First-principles data

Task: estimate the r²SCAN+U result for CrSc₂ZnO₆ [C2/c].
Answer: calculated smallest direct band-gap energy E_g,dir 0.68 eV

Task: estimate the hybrid DFT (HSE06) result for SnCl₂ [Fm3̄m].
Answer: calculated smallest direct band-gap energy E_g,dir 4.54 eV and calculated energy gap including spin-orbit interaction 3.51 eV
Measurements on SnCl2 (Pnma) find a band gap of 3.9 eV (300 K, diffuse reflectance).

Q: What does r²SCAN+rVV10 give for Au2(O2)F6 [Ibam]?
A: The calculated smallest direct band-gap energy E_g,dir is 0.96 eV.

Q: What does DFT (r2SCAN) give for VRuYO₆ [P2₁/c]?
A: The calculated smallest direct band-gap energy E_g,dir is 0.16 eV.

Task: estimate the hybrid DFT (HSE06) result for Fe₂NaO₅ [Cmcm].
Answer: calculated smallest direct band-gap energy E_g,dir 1.31 eV

Q: What does DFT (r2SCAN) give for ZrTaN3 [Cm]?
A: The calculated smallest direct band-gap energy E_g,dir is 1.23 eV.

Q: What does r²SCAN+rVV10 give for MoHf₂O₇ [P2₁/c]?
A: The calculated smallest direct band-gap energy E_g,dir is 2.52 eV.

Q: What does hybrid DFT (HSE06) give for Al₂MgSbAsSe₄ [R3m]?
A: The calculated smallest direct band-gap energy E_g,dir is 1.72 eV.

Task: estimate the DFT (r2SCAN) result for Ba2TiSiP4 [C2].
Answer: calculated smallest direct band-gap energy E_g,dir 1.01 eV

Q: What does hybrid DFT (HSE06) give for MgCu₂GeSe₄ [Pc]?
A: The calculated smallest direct band-gap energy E_g,dir is 1.36 eV.

Task: estimate the hybrid DFT (HSE06) result for HfEuF₇ [P2₁].
Answer: calculated smallest direct band-gap energy E_g,dir 5.12 eV

Task: estimate the hybrid DFT (HSE06) result for TiSr₂GeO₆ [I4₁/amd].
Answer: calculated smallest direct band-gap energy E_g,dir 3.93 eV and calculated energy gap including spin-orbit interaction 3.91 eV

Task: estimate the hybrid DFT (HSE06) result for TaAlO₄ [Pbcn].
Answer: calculated smallest direct band-gap energy E_g,dir 5.03 eV

Q: What does hybrid DFT (HSE06) give for MnMoO4 [Pnma]?
A: The calculated smallest direct band-gap energy E_g,dir is 3.47 eV and the calculated energy gap including spin-orbit interaction is 3.44 eV.

Task: estimate the DFT (r2SCAN) result for Ca2HfOS3 [Pnnm] (no spin).
Answer: calculated smallest direct band-gap energy E_g,dir 2.64 eV

Task: estimate the hybrid DFT (HSE06) result for Ba3Mo2O9 [R-3c].
Answer: calculated smallest direct band-gap energy E_g,dir 4.27 eV

Q: What does hybrid DFT (HSE06) give for Ta₈Hf₃Ba₄O₂₃ [P3̄m1]?
A: The calculated smallest direct band-gap energy E_g,dir is 0.71 eV.

Task: estimate the r²SCAN+U+rVV10 result for NiSb₃O₆ [P4₂].
Answer: calculated smallest direct band-gap energy E_g,dir 2.18 eV

Q: What does hybrid DFT (HSE06) give for Fe(CH₆N₃)₂(SO₄)₂F [C2/c]?
A: The calculated smallest direct band-gap energy E_g,dir is 3.29 eV.

Q: What does hybrid DFT (HSE06) give for SrC₂ [Pa3̄]?
A: The calculated smallest direct band-gap energy E_g,dir is 4.84 eV.

Q: What does hybrid DFT (HSE06) give for CuYSe₂ [P3m1]?
A: The calculated smallest direct band-gap energy E_g,dir is 2.53 eV and the calculated energy gap including spin-orbit interaction is 1.85 eV.

Q: What does hybrid DFT (HSE06) give for HgAs₂S₄ [P1]?
A: The calculated smallest direct band-gap energy E_g,dir is 2.64 eV and the calculated energy gap including spin-orbit interaction is 2.46 eV.

Q: What does HSEsol give for VAg₃O₄ [P2₁2₁2₁]?
A: The calculated smallest direct band-gap energy E_g,dir is 2.89 eV, the mass per unit volume is 6.12 g/cm3 and the E_compound − E_competing phases is 50 meV/atom.

Q: What does r²SCANh give for TlGaO3 [P63/mmc]?
A: The calculated smallest direct band-gap energy E_g,dir is 1.83 eV, the mass per unit volume is 8.83 g/cm3 and the E_compound − E_competing phases is 29 meV/atom.

Task: estimate the DFT (r2SCAN) result for Ge2WO5 [P21/c].
Answer: calculated smallest direct band-gap energy E_g,dir 3.12 eV

Task: estimate the hybrid DFT (HSE06) result for MgNaPS₄ [I4̄].
Answer: calculated smallest direct band-gap energy E_g,dir 4.06 eV

Task: estimate the r²SCAN+rVV10 result for 2H-WTe2 [P63/mmc] (no spin).
Answer: calculated smallest direct band-gap energy E_g,dir 1.08 eV

Task: estimate the hybrid DFT (HSE06) result for Zn2BeTe3 [P31].
Answer: calculated smallest direct band-gap energy E_g,dir 2.93 eV and calculated energy gap including spin-orbit interaction 2.53 eV

Q: What does r²SCAN+U+rVV10 give for Fe₂NiCl₆ [C2/m]?
A: The calculated smallest direct band-gap energy E_g,dir is 2.64 eV.

Task: estimate the hybrid DFT (HSE06) result for AlGa₂ZnMgAs₃S₂ [R3m].
Answer: calculated smallest direct band-gap energy E_g,dir 1.47 eV, mass per unit volume 4.03 g/cm3 and E_compound − E_competing phases 43 meV/atom

Q: What does hybrid DFT (HSE06) give for tetragonal InAgS₂?
A: The calculated smallest direct band-gap energy E_g,dir is 1.47 eV.
As measured, it has a band gap of 1.9 eV (chalcopyrite).

Q: What does hybrid DFT (HSE06) give for Ti₂Zr₂Fe₃Li₂Na₃O₁₅ [P321]?
A: The calculated smallest direct band-gap energy E_g,dir is 3.24 eV.